Crystal	Space group	Case	Theory	Remark	Result	experiment
NaNiF3	Cmcm	-	r2SCAN meta-GGA	-	calculated smallest direct gap 3.46 eV	-
Ca$_4$MgNi$_3$H$_{12}$	Im-3m	-	r2SCAN meta-GGA	-	smallest principal value of ħω_p 3.57 eV; median-to-maximum ratio of the plasma frequencies along the three principal axes 1; solar-weighted absorptance of a planar surface 57 %; visible light transmittance of a film 10 nm thick 44 %; plasmonic quality factor −ε$_1$/ε$_2$ at 633 nm 0.00; spectral reflectance at 633 nm 39 %	-
Mg3Te2I2	P-3m1	-	an independent-particle absorption spectrum (r²SCAN+rVV10, shifted to HSE06's gap)	-	calculated energy of the absorption threshold above the fundamental gap 0.89 eV; birefringence at a wavelength of 589 nm 0.056; index of refraction at 589 nm 2.59	-
CdInSeI	R3m	-	r²SCAN+rVV10	-	mass density 5.41 g cm⁻³; ΔE vs. competing phases 103 meV/atom; cohesive energy E$_c$ 2.54 eV per atom	-
Ag$_3$Au$_2$In	P-3m1	-	r2SCAN meta-GGA	-	magnetic moment 0.00 μ_B/atom	-
Cs2Hg2CdSe3S	C2/m	-	HSE06 hybrid DFT	-	calculated smallest direct gap 2.34 eV; calculated band gap with SOC 2.29 eV	-
Fe$_2$AlB$_2$ MAB phase	-	-	r2SCAN meta-GGA	-	mass density 5.88 g cm⁻³; ΔE vs. competing phases 5 meV/atom; cohesive energy E$_c$ 5.37 eV per atom; N(E$_F$) 0.13 per eV per atom	-
Li4Cu2O	P4/nmm	-	r2SCAN meta-GGA	-	magnetic moment 0.00 μ_B/atom	-
hexagonal perovskite Ba$_5$Ta$_4$O$_{15}$	-	-	r2SCAN meta-GGA	-	volume per atom 14.4 A^3/atom	volume 14.23 Å³/atom (diffraction)
Cu3Hg2Ga3Ge4Te16	P-4	-	HSE06 hybrid DFT	-	volume per atom 31.5 A^3/atom	-
YInTe4	I4/mcm	(001) surface	r²SCAN+rVV10	-	specific surface energy 0.23 J/m²	-
Sc$_2$AsSe	I4$_1$/amd	-	r2SCAN meta-GGA	-	mass density 4.95 g cm⁻³; ΔE vs. competing phases 8 meV/atom; N(E$_F$) 0.41 per eV per atom	-
Y2S3	C2/m	temperature: 300	r2SCAN meta-GGA	-	lattice thermal conductivity along [001] at room temperature obtained by solving the BTE with r2SCAN force constants 3.89 W m-1 K-1	-
HgTaS2	P63/mmc	-	rev-vdW-DF2	-	mass density 8.48 g cm⁻³; ΔE vs. competing phases 20 meV/atom; N(E$_F$) 0.62 per eV per atom	-
CaScO2	Fd-3m	-	r2SCAN meta-GGA	-	enthalpy of formation -3.14 eV per atom	-
Zn2W3O8	P213	-	r²SCAN+U	-	calculated smallest direct gap 2.04 eV	-
spinel magnesium orthosilicate	-	-	r²SCAN, at 300 K with vibrations	-	equilibrium volume at room temperature (r2SCAN + phonons) 9.47 A^3/atom	volume 9.36 Å³/atom (diffraction)
Mg$_6$BeB$_2$	P31m	-	DFT (PBEsol)	-	volume per atom 17.0 A^3/atom	-
HZO (HfZrO$_4$)	P4/nbm	-	r2SCAN meta-GGA	-	magnetic moment 0.00 μ_B/atom	-
Sr4SiAs4	P-43n	(210) surface	r²SCAN+rVV10	may be polar	specific surface energy 0.87 J/m²	-
Y$_2$MoO$_6$	C2/c	-	HSE06 hybrid DFT	-	calculated smallest direct gap 3.44 eV	-
RbKBa$_2$Ti$_2$Nb$_2$O$_{12}$	Pm	-	r2SCAN meta-GGA	-	mass density 5.50 g cm⁻³; ΔE vs. competing phases 17 meV/atom; cohesive energy E$_c$ 6.17 eV per atom	-
SrCaCr(PO$_4$)$_2$	P-1	-	r²SCAN+U	-	incompressibility 77 GPa	-
Tb$_2$O(SeO$_3$)$_2$	P4$_2$/ncm	-	HSE06 hybrid DFT	4f levels left out	calculated energy gap 4.62 eV	-
GaSn$_7$ (111)	P-43m	-	r2SCAN meta-GGA	-	specific surface energy 0.66 J/m²	-
hexagonal yttrium disilicide (11-22)	-	-	r2SCAN meta-GGA	-	specific surface energy 0.66 J/m²	-
Ba3CaMg5Bi6	P31m	-	r2SCAN meta-GGA	-	incompressibility 34 GPa	-
NaLiV$_2$Mo$_2$O$_{12}$	P1	-	r²SCAN+rVV10	-	incompressibility 79 GPa	-
CaSi4(CN2)3N4	P2	-	PBE0	-	ε$_{inf}$ 3.19; frequency of the lowest Γ-point optical mode -15 cm-1; highest phonon frequency at Γ with the non-analytical term correction 2502 cm-1	-
Hg$_2$Cd$_2$ZnTe$_5$	I-4m2	-	HSE06 hybrid DFT	-	calculated smallest direct gap 0.88 eV	-
Sr$_3$Hg$_2$H$_4$ (107)	I4/mmm	-	r2SCAN meta-GGA	-	specific surface energy 0.55 J/m²	-
CsAg	Fm-3m	-	r²SCAN+rVV10	-	enthalpy of formation 0.24 eV per atom	-